Simulation summary

## Cu3Se2 (space group R32)
MACE-MPA-0 (machine-learned potential) results
atomic volume: 17.4 Å³ per atom
measured: Cu3Se2 (P-421m): volume 17.56 Å³/atom (diffraction)

## Rb2KIrBr6 (space group Fm-3m)
HSE06 results
atomic volume: 35.0 Å³ per atom

## AsB3O6 (space group C2)
LDA results
atomic volume: 10.3 Å³ per atom

## rock-salt titanium carbide
r²SCAN results
atomic volume: 10.1 Å³ per atom
measured: volume 10.13 Å³/atom (diffraction)